Computed values

Compound	Symmetry	System	Functional	Remark	Result	experiment
L12 NiAu₃	-	-	HSE06 hybrid DFT	without LO-TO splitting	highest optical phonon frequency at Γ 167 cm⁻¹	-
MgCdZn2S4	I-42m	+0.75% uniaxial strain along [110]	r2SCAN meta-GGA	-	average strain perpendicular to the loading direction -0.233 %	-
YScAl₂N₄	C2/m	-	DFT (PBEsol)	-	volume 10.6 Å³/atom	-
ordered HgSe₀.₇₅Te₀.₂₅	R3m	biaxial ε∥ = -2.4%, (112̄0) plane	DFT (PBEsol)	-	calculated bandgap 0.00 eV	-
NiSnF₆	R3̄	-1% uniaxial strain parallel to [0001]	HSE06 hybrid DFT	-	calculated bandgap 5.37 eV	-
MgBeZn₂Te₄	R3m	-	HSE06 hybrid DFT	without LO-TO splitting	highest optical phonon frequency at Γ 475 cm⁻¹	-
In2Ge2O7	Fd-3m	-	DFT (PBEsol)	-	volume 10.6 Å³/atom	In2Ge2O7 (C2/m): volume 12.73 Å³/atom (300 K, diffraction)
TaPt	Pmma	-	DFT (PBEsol)	-	Debye temperature ΘD from the average sound velocity 326.8 K	-